Within DFT (LDA), cubic titanium trialuminide (-1% uniaxial deformation along [110]) is found to have a volume per atom of 14.9 Å³ per atom. ReFe6Ge6 (P6/mmm) was studied in DFT-r2SCAN, where its volume per atom equals 13.5 Å³ per atom. Co3Cu (P-6m2) was studied in PET-OMat-S (machine-learned potential), where its volume per atom equals 11.1 Å³ per atom. CoIr2Y2 (Immm, No. 71) (at a pressure of 5 GPa) was studied in N12, where its volume per atom equals 18.1 Å³ per atom. Pt3Rh (Pm-3m, No. 221) ((001) in-plane biaxial strain of -1.2%) was studied in r²SCAN-L, where its volume per atom equals 15.1 Å³ per atom. WV2Si6 (C222, No. 21) (+2% uniaxial deformation along [001]) was studied in r²SCAN+SOC, where its volume per atom equals 13.0 Å³ per atom. Ta5Sc (Cm, No. 8) (at a pressure of 1 GPa) was studied in MACE-MPA-0 (machine-learned potential), where its volume per atom equals 18.7 Å³ per atom. zirconium trisulfide (P2_1/m, No. 11) (-2.25% uniaxial deformation along [001]) was studied in HSE06+D3, where its volume per atom equals 20.7 Å³ per atom. Within r²SCAN+D3(BJ), C6H5ClN2O2 (Pc, No. 7) (at a pressure of 1.5 GPa) is found to have a volume per atom of 9.5 Å³ per atom. As measured, C6H5ClN2O2 (Pc) at ambient pressure has a volume of 11.31 Å³/atom (293 K, diffraction). Sn3Co13 (Pm-3m, No. 221) was studied in DFT-PBEsol, where its volume per atom equals 12.1 Å³ per atom. ZnCa4O5 (I4, No. 79) ((001) in-plane biaxial strain of +1%) was studied in DFT-r2SCAN, where its volume per atom equals 13.3 Å³ per atom. Within DFT-PBEsol, NiCoTa2Si2 (R-3m, No. 166) is found to have a volume per atom of 15.1 Å³ per atom.